Calculated properties

Crystal & Symmetry & System & Method & Remark & Result & observed \\
\hline
Cd$_3$Hg$_5$Se$_4$Te$_4$ & R3m, rhombohedral & - & Stillinger-Weber (force field) & - & polycrystalline shear modulus in the Voigt-Reuss-Hill approximation 18.74 GPa; polycrystalline Young's modulus (Hill) 49.59 GPa; stiffness matrix element C11 74.04 GPa; stiffness matrix element C12 34.43 GPa; stiffness matrix element C13 31.68 GPa; stiffness matrix element C33 76.83 GPa & - \\
HfVN2 & Pmmn & - & AM05 & not the ground state; doubtful & computed E$_{gap}$ 0.00 eV & - \\
Ti$_2$Ag$_5$ & I4/mmm, tetragonal & -0.75% uniaxial strain parallel to [100] & EAM (force field) & - & strain energy E$_s$ 0.279 meV/atom; σ (uniaxial, tension positive) -0.654 GPa & - \\
V$_2$Fe$_3$Al & P4/mmm, tetragonal & - & PBEsol+SOC & - & net magnetic moment μ 0.13 μB/atom & - \\
SrHgGeSe4 & Ama2 & - & HSE06 & - & computed E$_{gap}$ 2.10 eV & band gap 2.42 eV (powder) \\
Ag$_6$BiSbS$_4$Se$_4$ & P1, triclinic & - & LDA & doubtful: it includes the strain energy of another functional's geometry & E$_{form}$ -0.01 eV per atom & - \\
PuNTe & P4/nmm, tetragonal & - & SevenNet-l3i5 (machine-learned potential) & - & volume 18.8 Å³ per atom & - \\
AgPtCuAl5 & P4mm & +0.75% uniaxial strain along [001] & PBEsol & - & DOS within ~0.2 eV of E$_F$ 0.293 states/eV per atom; strain energy E$_s$ 0.396 meV/atom; σ (uniaxial, tension positive) 1.053 GPa & - \\
Ba$_2$GeTe$_3$ & P-3m1, trigonal & - & r2SCAN & - & m$_e$* 0.27 m₀ & - \\
Ga$_4$Al$_3$P$_4$As$_3$ & Imm2, orthorhombic & - & HSE06 & - & m$_e$* 0.37 m₀ & - \\
Ni$_4$Zn$_3$ & I4/mmm, tetragonal & - & HSE06 & - & DOS within ~0.2 eV of E$_F$ 0.495 states/eV per atom & - \\
antiperovskite Ca$_3$SnO & Pm-3m, cubic & +1.5% equibiaxial strain in (110) & HSE06 & - & computed E$_{gap}$ 0.43 eV & - \\